First-principles data

DFT-PBE predicts that MnGa4 (Im-3m) (+3% uniaxial strain along [111], other dimensions held) has a magnetic moment of 0.00 μB/atom.

DFT-PBE gives Mo3FeN4 (#10) a magnetic moment of 0.33 μB/atom.

vdW-DF gives Sr2LaRuO6 (#148) (+3% (11-20) biaxial strain, out-of-plane dimension fixed) a magnetic moment of 0.30 μB/atom.

SCAN gives Cr2OSCl2 (Pmm2) a magnetic moment of 1.00 μB/atom.

DFT-PBE predicts that MnGe (P213) (+0.75% biaxial strain in the (001) plane) has a magnetic moment of 1.01 μB/atom. In the lab, unstrained MnGe (cubic B20 (FeSi type), P213) shows a saturation moment per atom of 1 μB (ceramic, high-field magnetisation).

DFT-PBE gives a free-standing 2D crystal of HfVSe2Te2 (uniaxial strain ε_xx = +2%, x ∥ shortest lattice vector) a magnetic moment of 0.23 μB/atom.

SCAN gives half-Heusler DyPdBi (remark: not the ground state) a magnetic moment of 1.62 μB/atom.

DFT-PBE gives Ti3VO8 (C222) (-3% uniaxial strain along [100]) a magnetic moment of 0.08 μB/atom.

PBE+D3(BJ) predicts that nickel hexathiohypodiphosphate (#12) (uniaxially strained by +2.4% along [010]) (remark: not the ground state) has a magnetic moment of 0.39 μB/atom.

DFT-PBE gives monostrontium ruthenate (#74) a magnetic moment of 0.37 μB/atom. In the lab, SrRuO3 (orthorhombic distorted perovskite (GdFeO3 type), Pnma) shows a saturation moment per atom of 0.28 μB (high-field magnetization).

DFT-PBEsol predicts that Fe3Li3Se4 (#8) has a magnetic moment of 0.32 μB/atom.

PBE+U predicts that Na3Mn2FeO6 (#2) has a magnetic moment of 0.00 μB/atom.

DFT (LDA) predicts that FePtNi (#156) (+3% (0001) biaxial strain, out-of-plane dimension fixed) has a magnetic moment of 1.25 μB/atom.

DFT (LDA) predicts that MgCr4S8 (#160) has a magnetic moment of 0.77 μB/atom.

DFT-PBEsol predicts that cobalt metal (#225) (at 10 GPa) has a magnetic moment of 1.60 μB/atom. In experiments on Co (fcc, Fm-3m) at ambient pressure, the saturation moment per atom is 1.7 μB (bulk phase value).

DFT-PBEsol predicts that Sr2RuO2S2 (#139) (+1.5% isotropic strain within the (110) plane) has a magnetic moment of 0.26 μB/atom.